First-principles data

Task: estimate the r2SCAN result for intermetallic CoAg₂Cu₂ in R3m (+1.5% (0001) biaxial strain).
Answer: net magnetic moment 0.39 μB per atom

Task: estimate the PBEsol+U result for cubic perovskite SrCoO₃.
Answer: net magnetic moment 0.65 μB per atom
Experiment gives SrCoO3 (Pm-3m) a net moment of 0.5 μB/atom (on a bulk sample).

Q: What does PBE+U give for gadolinium manganese oxide (Gd₂Mn₂O₅) in Pbam?
A: The net magnetic moment is 0.00 μB per atom.

Task: estimate the vdW-DF2 result for Co7PtPd6 in P4/mmm (at 16 GPa).
Answer: net magnetic moment 1.06 μB per atom

Task: estimate the r2SCAN result for cesium nickel fluoride (Cs₂NiF₄) in I4/mmm.
Answer: net magnetic moment 0.00 μB per atom

Q: What does PBE+U give for silver mercury iron fluoride (AgHgFeF₆) in P-31c?
A: The net magnetic moment is 0.00 μB per atom.

Q: What does PBEsol give for intermetallic MnPd₂ in Pnma (uniaxial strain ε = +1.5% along [001])?
A: The net magnetic moment is 0.00 μB per atom.

Q: What does PBE give for Ni2PBr in P3m1 (on the lattice of Ni2PCl)?
A: The net magnetic moment is 0.20 μB per atom.

Task: estimate the r2SCAN result for intermetallic Zr₃Mn₃Bi₂ in R32.
Answer: net magnetic moment 0.95 μB per atom

Task: estimate the LDA result for an isolated sheet of vanadium sulfide (VS₂) (uniaxially strained by -0.75% along a shortest lattice vector).
Answer: net magnetic moment 0.00 μB per atom

Q: What does PBEsol give for Co3Pd3In2Bi2 in Pmm2 (+2% biaxial strain in the (010) plane, other dimensions held)?
A: The net magnetic moment is 0.28 μB per atom.

Q: What does PBEsol+U give for La2TiFeO6 in Fm-3m?
A: The net magnetic moment is 0.40 μB per atom.